DFT results

Within r2SCAN+rVV10, Re₃SiAs₆ (R3̄m, No. 166) is found to have a magnetic moment of 0.00 μB/atom.
Ni₃GeH (Pm3̄m, No. 221) was studied in r2SCAN, where its density ρ equals 8.93 g/cc, its formation energy with respect to competing phases equals 23 meV/atom, its cohesive energy of the solid equals 4.22 eV atom⁻¹ and its DOS at the Fermi level equals 0.72 per eV per atom.
Within r2SCAN, Cu₅Pd₂O₈ (C2/m, No. 12) is found to have a density ρ of 5.79 g/cc, a cohesive energy of the solid of 4.00 eV atom⁻¹ and a DOS at the Fermi level of 0.215 per eV per atom.
NiZnGe (Cmce, No. 64) was studied in r2SCAN, where its shear modulus equals 35 GPa and its E equals 94 GPa.
Lu5Cr3O12 (P1) was studied in r2SCAN+U (remark: the magnetic order is undecided), where its highest magnetic moment on any atom equals 2.49 Bohr magnetons, its μ_0M equals 0.43 T and its E(lowest non-FM order) − E(FM) equals 0.0 meV per magnetic atom.
SrCaZnIn₇ (P4mm, No. 99) was studied in r2SCAN, where its volume equals 26.9 Å³ per atom.
CuZn₂AlSe₄ (I4̄2m, No. 121) was studied in HSE06, where its ΔH_f equals -0.84 eV atom⁻¹.
Ni₃InH (P6₃/mmc, No. 194) was studied in r2SCAN, where its density ρ equals 9.30 g/cc, its formation energy with respect to competing phases equals 31 meV/atom, its cohesive energy of the solid equals 3.85 eV atom⁻¹ and its DOS at the Fermi level equals 0.36 per eV per atom.
MnCrSe₂ (Pnnm, No. 58) was studied in r2SCAN (remark: the magnetic order is undecided), where its magnetic moment equals 0.25 μB/atom.
Within r2SCAN, rhombohedral TiF₃ is found to have a volume of 14.1 Å³ per atom. Experimentally, it has a volume of 14.53 Å³/atom (diffraction).
Within r2SCAN, Mn₂CoNi (Pm3̄m, No. 221) is found to have a magnetic moment of 2.26 μB/atom.
Within r2SCAN, Mn₂Fe₂Zn (P4/nmm, No. 129) is found to have a ΔH_f of -0.01 eV atom⁻¹.
Within r2SCAN+rVV10, UO₂(OH) (Cm, No. 8) is found to have a volume of 11.4 Å³ per atom.
K₃BP₂ (C2/c, No. 15) was studied in PBE, where its ΔH_f equals -0.42 eV atom⁻¹.
LiBO₂ (P4̄m2, No. 115) was studied in HSE06, where its magnetic moment equals 0.00 μB/atom.
Within r2SCAN+U, Ba₂UTiO₆ (I4/mmm, No. 139) is found to have a calculated energy gap of 0.74 eV.
Ca₂CoWO₆ (P2₁/c, No. 14) was studied in PBE, where its magnetic moment equals 0.00 μB/atom.
Within r2SCAN+rVV10, SrCd₂Sb₂ (P3̄m1, No. 164) is found to have a volume of 30.2 Å³ per atom. Experiment gives SrCd2Sb2 (P-3m1) a volume of 30.04 Å³/atom (diffraction).
CaMg₄O₅ (R3̄m, No. 166) was studied in r2SCAN, where its magnetic moment equals 0.00 μB/atom.
Within r2SCAN, Cs₂HfTe₂Se (Cmc2₁, No. 36) is found to have a magnetic moment of 0.00 μB/atom.
Within r2SCAN, BaAuRuO₅ (Imma, No. 74) is found to have a ΔH_f of -1.44 eV atom⁻¹.
MgCdSn (F-43m) was studied in r2SCANh, where its magnetic moment equals 0.00 μB/atom.
Within r2SCAN, monoclinic Gd₂O₃ (C2/m, No. 12) (remark: the magnetic order is undecided) is found to have a highest magnetic moment on any atom of 6.85 Bohr magnetons, a μ_0M of 0.00 T and an E(lowest non-FM order) − E(FM) of -4 meV per magnetic atom.
Within HSE06, Ba₃LaAs₃ (R3c, No. 161) is found to have a calculated direct band gap of 1.40 eV.
Within PBE, CsTl (I4/mmm, No. 139) is found to have a density ρ of 4.58 g/cc, a formation energy with respect to competing phases of 55 meV/atom, a cohesive energy of the solid of 1.44 eV atom⁻¹ and a DOS at the Fermi level of 0.08 per eV per atom.
Pb₂BrClF₂ (P4/nmm, No. 129) (non-spin-polarized) was studied in r2SCAN, where its density ρ equals 7.30 g/cc and its cohesive energy of the solid equals 3.62 eV atom⁻¹.
LaRh (Cmcm, No. 63) was studied in r2SCAN, where its magnetic moment equals 0.00 μB/atom.
TiVMn (Imma, No. 74) was studied in r2SCAN, where its calculated energy gap equals 0.00 eV.
CoRuF6 (R-3) was studied in r2SCAN, where its calculated direct band gap equals 0.55 eV.
Hg₂SnSe₄ (I4̄, No. 82) was studied in an optimally tuned hybrid with spin-orbit coupling, where its calculated energy gap equals 0.96 eV.
Within r2SCAN, LiAgAs2S4 (P1) is found to have a density ρ of 3.94 g/cc, a formation energy with respect to competing phases of 22 meV/atom and a cohesive energy of the solid of 3.17 eV atom⁻¹.
PmMg₁₅Pb₈ (F4̄3m, No. 216) was studied in r2SCAN, where its volume equals 27.3 Å³ per atom.